First-principles data

Cs2NaMoCl6 double perovskite [Fm-3m] / r2SCAN+U+rVV10 / shear modulus: 16 GPa / E: 40 GPa
BaPdTl [Pbcm], (100) slab / r2SCAN meta-GGA / surface energy γ: 0.5 J m-2
BaPd₂Ge [Pnma] / r2SCAN meta-GGA / formation enthalpy: -0.7 eV atom⁻¹
SrCrTeO₆ [P312] / HSE06 hybrid DFT / theoretical minimum direct band gap: 2.92 eV
Zn2GaO2N [Cmc21] / r2SCAN+rVV10 / D_calc: 5.88 g/cc / signed distance to the hull of all other phases (positive above): 6 meV per atom / E_coh: 4.14 eV atom⁻¹
double perovskite Mn₂FeReO₆ / r2SCAN meta-GGA / largest local moment: 4.07 μB / magnetization: 0.34 T / modulus of the electron spin polarization P(EF): 100 % / energy change from FM to the most stable non-FM ordering: -24 meV per magnetic atom; vs observed: ordered moment = 4.86 μB (for Fe, 1.5 K, neutron powder diffraction), saturation moment per atom = 0.5 μB (magnetisation)
La6Rh3Te [P21/m] / r2SCAN+rVV10 / D_calc: 7.01 g/cc / signed distance to the hull of all other phases (positive above): 32 meV per atom / E_coh: 5.39 eV atom⁻¹ / D(EF): 0.66 per eV per atom
As₂SeS₂ [P2₁/c] / HSE06 hybrid DFT / theoretical minimum direct band gap: 2.62 eV
Cs5Au6 [Cmmm] / r2SCAN meta-GGA / formation enthalpy: -0.3 eV atom⁻¹
SrRu3O9 [P6/mmm] / r2SCAN meta-GGA / cell volume per atom: 13 Å^3/atom
BaAu3In3 [Pmmn], (120) surface / r2SCAN meta-GGA / surface energy γ: 0.7 J m-2
beta-silver metavanadate [Cm], Ir substitutional on vanadium / r2SCAN, against HSE06's band edges / donor depth below Ec: 1.48 eV / acceptor charge transition level referenced to the VBM: 1.91 eV / min(ET − EV, EC − ET) for the deepest defect level: 1.37 eV